Task: estimate the MACE-MPA-0+D3(BJ) (machine-learned potential) result for cubic indium(III) phosphide [F-43m] (at 2 gigapascals).
Answer: volume per atom 25.3 Å^3/atom
As measured, InP (F-43m) at ambient pressure has a volume of 25.41 Å³/atom (diffraction).